DFT results

PBEsol gives trigonal InY2AlN4 [P3m1] a calculated band gap E_g of 1.14 eV.

HSE03 gives a two-dimensional structure of ZrSe2 a calculated band gap E_g of 0.89 eV.

PBE predicts that hexagonal CrSi2 has a calculated band gap E_g of 0.34 eV. In the lab, it shows a band gap of 0.35 eV (C40, thermal gap, resistivity and Hall effect).

GLLB-SC gives a two-dimensional structure of hexagonal BN [P-6m2] (1 monolayer) a calculated band gap E_g of 7.87 eV. Experimentally, BN (P-6m2) has an optical gap of 6.1 eV (film, 1 layer, 10 K, deep-UV reflectance and photoluminescence).

PBE+D3 predicts that an orthorhombic In4GaP2As3(100) slab [Imm2] (4.2 Å slab) has a calculated band gap E_g of 1.31 eV.

PBEsol gives monoclinic CaCd2C3N6 [C2/m] a calculated band gap E_g of 2.63 eV.

PBE+rVV10L predicts that ε-GaTe [P-6m2] has a calculated band gap E_g of 0.16 eV. In the lab, GaTe (layered, C2/m) shows a band gap of 1.8 eV (0 K).

LDA predicts that a trigonal InAuCuSb(11-20) slab [P3m1] (8.6 Å slab) has a calculated band gap E_g of 0.00 eV.

HSE06 predicts that a monoclinic Ge2Sb2Te5(010) slab [Cm] (6.1 Å slab) has a calculated band gap E_g of 0.98 eV. Measurements on bulk Ge2Sb2Te5 (amorphous) find an optical gap of 0.7 eV (approximate).

HSE06 predicts that a two-dimensional structure of rhombohedral GeSb2S2Te2 [R3m] (1 monolayer) has a calculated band gap E_g of 0.87 eV.

GLLB-SC predicts that a zinc blende SnC(110) slab (H-terminated 5.3 Å slab) has a calculated band gap E_g of 3.81 eV.

HSE06@PBE predicts that the (110) surface of zinc-blende AlP [F-43m] (13.6 Å film) has a calculated band gap E_g of 1.80 eV. Measurements on bulk AlP (zinc blende, F-43m) find a band gap of 2.43 eV (298 K).

HSE06@PBE gives a two-dimensional structure of hexagonal WS2 [P63/mmc] (2L) a calculated band gap E_g of 1.89 eV. In the lab, WS2 (P63/mmc) shows a band gap of 2.73 eV (monolayer, two-photon absorption).

rev-vdW-DF2 predicts that an orthorhombic CrB(001) slab [Cmcm] (7.2 Å slab) has a calculated band gap E_g of 0.00 eV. Measurements on bulk CrB (orthorhombic, Bf type, Cmcm) find a band gap of 0 eV (metallic, no gap).

HSE06 predicts that trigonal Al2NP [P3m1] has a calculated band gap E_g of 0.28 eV.

r²SCAN predicts that a sheet of Sn2SSe has a calculated band gap E_g of 1.25 eV.

HSE06@PBE predicts that a two-dimensional structure of monoclinic Ge2SSe [Pm] (2L) has a calculated band gap E_g of 1.73 eV. Measurements on bulk Ge2SSe (alloy, Pnma) find a band gap of 1.38 eV (polarised absorption and photoreflectance).

PBE gives a hexagonal BaPtSb(11-20) slab [P-6m2] (11.5 Å slab) a calculated band gap E_g of 0.00 eV. When bulk BaPtSb (P-6m2) is measured, the band gap is 0 eV (a metal, no gap).

PBEsol gives monoclinic ZrHf5N6 [C2/m] a calculated band gap E_g of 0.00 eV.

HSE06@PBE gives a wurtzite GaN(10-10) slab (11.0 Å slab) a calculated band gap E_g of 2.82 eV. Experimentally, bulk GaN (wurtzite, P63mc) has a band gap of 3.4 eV (optical).

HSE06@PBE gives trigonal BeZnO2 [P3m1] a calculated band gap E_g of 3.98 eV.

HSE06@PBE predicts that a monoclinic SnGe2SeTe2(010) slab [Cm] (10.4 Å slab) has a calculated band gap E_g of 0.69 eV.

r2SCAN+rVV10 gives a monoclinic Ga2Al3Sb5(100) slab [C2] (19.4 Å slab) a calculated band gap E_g of 0.59 eV.

HSE06@PBE predicts that a tetragonal ZrSiO4(100) slab [I-4m2] (7.4 Å slab) has a calculated band gap E_g of 4.91 eV. Experimentally, bulk ZrSiO4 (phase not stated) has a band gap of 6.5 eV (approximate).

HSE06 predicts that monoclinic Sc3AlIn2N6 [Cm] has a calculated band gap E_g of 1.79 eV.

PBE predicts that a rhombohedral TiNiSi4(11-20) slab [R-3m] (9.1 Å slab) has a calculated band gap E_g of 0.00 eV.

LDA gives rhombohedral Sb2ScFeO6 [R3m] (remark: not the ground state) a calculated band gap E_g of 0.83 eV.

LDA predicts that a monoclinic HfZrH4(010) slab [C2/m] (3.5 Å slab) has a calculated band gap E_g of 0.00 eV.

PBEsol gives the (111) surface of CdH2 [Fm-3m] (11.7 Å film) a calculated band gap E_g of 0.00 eV.

PBEsol predicts that rhombohedral Sn2ZrTiO6 [R3m] has a calculated band gap E_g of 2.03 eV.

PBE predicts that tetragonal BaSrCa2Nb4O12 [I4mm] has a calculated band gap E_g of 0.00 eV.

r²SCAN predicts that a tetragonal BSbO4(110) slab [I41/amd] (4.4 Å slab) has a calculated band gap E_g of 2.09 eV.